Computed values

1. Ag4S5O (#5): HSE06 (remark: doubtful: it includes the strain energy of another functional's geometry) Ag2O3–Ag2S3 mixing energy (Fdd2 endmembers as reference) 26.50 meV atom⁻¹
2. AuBiW2O8 (P-1): r2SCAN average volume per atom 13.9 Å^3/atom
3. Li2AgAuTiS4 (I222): PET-OMAD-S+D3(BJ) (machine-learned potential) (remark: doubtful: the cell and its end members may not have kept one structure) Li2Ag2TiS4–Li2Au2TiS4 mixing energy (I-42m endmembers as reference) 0.468 meV atom⁻¹
4. Y6SbO12 (R-3): SG4 calculated band gap Eg 0.00 eV
5. CaMnSi2O6 (#148), -2% [11-20] uniaxial strain: rigid-ion Morse (force field) average volume per atom 12.2 Å^3/atom [measured: unstrained CaMnSi2O6 (C2/c): volume 11.48 Å³/atom (diffraction)]
6. platinum silicide (PtSi2) (#58): MACE-MPA-0 (machine-learned potential) average volume per atom 16.4 Å^3/atom
7. ZrSiGe2O8 (#71), at p = 5 GPa: rigid-ion Morse (force field) min. optical phonon freq. at Γ (imag. as negative) -202.7 cm-1
8. LaPdGeN (#129): MACE-MPA-0 (machine-learned potential) isotropic shear modulus μ (Hill approximation) 45.86 GPa, Young's modulus (Voigt–Reuss–Hill average) 119.1 GPa, stiffness matrix element C11 124.8 GPa, stiffness matrix element C12 68.76 GPa, stiffness matrix element C13 79.71 GPa, stiffness matrix element C33 212.7 GPa